Computed values

formula, symmetry, case, functional, remark, atomic volume [Å³/atom], experimental value
Ba₂OsP₂, I4/mmm, pressure: 3 GPa, r2SCAN meta-GGA, -, 29.0, -
BaTiO3, P3m1, -, r2SCAN meta-GGA, -, 13.8, BaTiO3 (R3m): volume = 12.84 Å³/atom (diffraction)
Cu₇Cd, Fm-3m, uniaxial strain ε = +0.75% along [001], DFT (PBEsol), -, 12.5, -
Mn5Ga2Ge, I-4m2, -2% biaxial strain in the (001) plane, MACE-MPA-0 (machine-learned potential), not the ground state, 12.9, -